Simulation summary

With DD-RSH-CAM, we obtain for a Na atom occupying a Li lattice site (NaLi) in cubic K2LiAlH6 (1 out of 4) a computed widest gap near the Fermi level of 4.473 eV and a computed gap between filled and empty levels of 4.473 eV.

With TASK, we obtain for Ga7P3As4 in R3 a computed widest gap near the Fermi level of 2.132 eV and a computed gap between filled and empty levels of 2.132 eV.

Calculations on a neutral Ca interstitial in CaH2O2 in P-3m1 (45-atom cell) with HSE06+D3(BJ) yield a computed widest gap near the Fermi level of 5.012 eV and a computed gap between filled and empty levels of 1.187 eV.

Calculations on cubic Hg3Se2Cl2 in I2_13 with PBEsol yield a computed widest gap near the Fermi level of 1.788 eV and a computed gap between filled and empty levels of 1.788 eV. Measurements on it find a band gap of 3.2 eV (diffuse reflectance).

Calculations on In substituting for Tl in MgTl2ZnF6 in P4/mmm (12.5% In) with r2SCAN+SOC yield a computed widest gap near the Fermi level of 3.102 eV and a computed gap between filled and empty levels of 3.102 eV.

Calculations on an Ag atom occupying a Cd lattice site (AgCd) in monoclinic H2CdO2 in Cm (1 out of 6) with PBE0 (remark: doubtful) yield a computed widest gap near the Fermi level of 2.956 eV. Experimentally, H2CdO2 (P-3m1) has a band gap of 4.45 eV (nanostructure, 40 nm, optical absorption).

Calculations on a Si atom occupying an As lattice site (SiAs) in orthorhombic AsOF in Pna2_1 (1 out of 8) with HSE06+D3 yield a computed widest gap near the Fermi level of 3.068 eV, a computed gap between filled and empty levels of 3.068 eV, a net spin moment of the cell of 1 μB and a largest spin moment on one atom of 0.305 μB.

With HISS, we obtain for a Ge atom occupying a N lattice site (GeN) in tetragonal CuPN2 in I-42d (dopant: Ge, 5%) (remark: doubtful) a computed widest gap near the Fermi level of 1.137 eV.

With BEEF-vdW, we obtain for a N atom occupying a C lattice site (NC) in tetragonal Si7C in I-42m (1 out of 8) a computed widest gap near the Fermi level of 0.422 eV and a computed gap between filled and empty levels of 0.000 eV.

With SOGGA, we obtain for orthorhombic ordered K2CuAs0.5Sb0.5 in Amm2 a computed widest gap near the Fermi level of 0.970 eV and a computed gap between filled and empty levels of 0.970 eV.

Calculations on orthorhombic CaSn2O5 in Cmcm with r2SCAN yield a computed widest gap near the Fermi level of 2.280 eV and a computed gap between filled and empty levels of 2.280 eV.

Calculations on a Sb atom occupying a Se lattice site (SbSe) in orthorhombic strontium selenite in Pnma (dopant: Sb, 25%) with PBEsol (remark: doubtful) yield a computed widest gap near the Fermi level of 1.382 eV.

Calculations on a P atom occupying a Mo lattice site (PMo) in tetragonal barium molybdate (1 out of 4) with HSE06 yield a computed widest gap near the Fermi level of 3.881 eV, a computed gap between filled and empty levels of 1.124 eV, a net spin moment of the cell of 1 μB and a largest spin moment on one atom of 0.198 μB. As measured, undoped BaMoO4 (scheelite, I41/a) has an optical gap of 4.47 eV (powder, ball-milled 30 min at 850 rpm, crystallite size 27 nm, UV-Vis absorption).

With DD-RSH-CAM, we obtain for a Ge atom occupying a B lattice site (GeB) in hexagonal magnesium boron nitride (1 out of 8) (remark: doubtful: the run may have ended in a false, metastable or unconverged electronic or spin state) a computed widest gap near the Fermi level of 0.869 eV, a computed gap between filled and empty levels of 0.000 eV, a net spin moment of the cell of 0.500 μB and a largest spin moment on one atom of 0.140 μB.

Calculations on a P atom occupying a Ta lattice site (PTa) in monoclinic Mn2Ta2O7 in C2/m (1 out of 6) with HSE06 (remark: not the ground state) yield a computed widest gap near the Fermi level of 3.957 eV, a computed gap between filled and empty levels of 3.957 eV, a net spin moment of the cell of 30 μB and a largest spin moment on one atom of 4.453 μB.

With SOGGA11-X, we obtain for a neutral Cd-site vacancy (VCd) (site 1 of 2) in orthorhombic ordered Mg0.375Cd0.375Zn0.25O in Amm2 (32 atoms per supercell) a computed widest gap near the Fermi level of 2.269 eV and a computed gap between filled and empty levels of 0.000 eV.

With HSE06, we obtain for neutral interstitial S (S_i) in monoclinic ordered CdS0.6Se0.4 in C2 (30 atoms per supercell) a computed widest gap near the Fermi level of 1.537 eV and a computed gap between filled and empty levels of 1.537 eV.

Calculations on a Sn atom occupying an Al lattice site (SnAl) in tetragonal CuZn2AlTe4 in I-42m (1 out of 5) with B3LYP (remark: doubtful) yield a computed widest gap near the Fermi level of 0.802 eV.

With optPBE-vdW, we obtain for an Au atom occupying a Ge lattice site (AuGe) (6-fold site) in tetragonal germanium nitride in I4_1/amd (1 out of 12) a computed widest gap near the Fermi level of 1.190 eV and a computed gap between filled and empty levels of 0.000 eV.

Calculations on orthorhombic Sr2CdAs2 in Cmc2_1 with HSE06 yield a computed widest gap near the Fermi level of 1.192 eV and a computed gap between filled and empty levels of 1.192 eV.

With N12, we obtain for a neutral Ga-on-In antisite (GaIn) (site 2 of 2) in monoclinic ordered Sc0.375In0.375Ga0.25N in C2/m (48 atoms per supercell) a computed widest gap near the Fermi level of 1.266 eV and a computed gap between filled and empty levels of 1.266 eV.

Calculations on a P atom occupying a N lattice site (PN) in a sheet of HfNAt (1 out of 8) with r2SCAN+D3(BJ) yield a computed widest gap near the Fermi level of 1.301 eV and a computed gap between filled and empty levels of 1.301 eV.

With HSE06, we obtain for a Zr atom occupying a Hf lattice site (Zr_Hf) in cubic hafnium pyrovanadate in Pa-3 (1 out of 4) a computed widest gap near the Fermi level of 4.112 eV and a computed gap between filled and empty levels of 4.112 eV.

Calculations on a neutral vanadium-site vacancy (v_V) (4-fold site) in triclinic Gd2V2O7 in P-1 (44 atoms per supercell) with PBEsol (remark: not the ground state) yield a computed widest gap near the Fermi level of 1.646 eV and a computed gap between filled and empty levels of 0.032 eV.

With HISS+SOC, we obtain for CsHO in Pnma a computed widest gap near the Fermi level of 6.267 eV and a computed gap between filled and empty levels of 6.267 eV.

Calculations on BaAgTeF in P4/nmm with DD-RSH-CAM yield a computed widest gap near the Fermi level of 2.990 eV and a computed gap between filled and empty levels of 2.990 eV.

With LDA, we obtain for tetragonal ordered AlP0.5As0.5 in P-4m2 a computed widest gap near the Fermi level of 1.135 eV and a computed gap between filled and empty levels of 1.135 eV.

Calculations on a neutral Na-on-K antisite (NaK) in tetragonal K2NaTiOF5 in I4mm (30 atoms per supercell) with DD-RSH-CAM yield a computed widest gap near the Fermi level of 9.783 eV and a computed gap between filled and empty levels of 9.783 eV.

Calculations on a Cd atom occupying a Mg lattice site (CdMg) in rocksaline MgMoN2 (1 out of 8) with HISS yield a computed widest gap near the Fermi level of 1.297 eV and a computed gap between filled and empty levels of 1.297 eV.

Calculations on a Ni atom occupying a Cu lattice site (NiCu) (2-fold site) in triclinic copper antimony disulfide in P-1 (1 out of 8) with DD-r2SCANH yield a computed widest gap near the Fermi level of 1.088 eV, a computed gap between filled and empty levels of 1.088 eV, a net spin moment of the cell of 1 μB and a largest spin moment on one atom of 0.861 μB. In the lab, undoped CuSbS2 (Pnma) shows a band gap of 1.4 eV (powder, diffuse reflectance).

With HSE06, we obtain for B substituting for Si (site 7 of 9) in Si in P21/m (1 in 36) a computed widest gap near the Fermi level of 1.252 eV and a computed gap between filled and empty levels of 0.000 eV. Experiment gives undoped Si (diamond cubic, Fd-3m) a band gap of 1.12 eV (300 K, absorptance spectroscopy with Tauc analysis).

With PBEsol, we obtain for a Li atom occupying an Ag lattice site (LiAg) in trigonal silver fulminate (AgNCO) (1 out of 6) a computed widest gap near the Fermi level of 2.857 eV and a computed gap between filled and empty levels of 2.857 eV.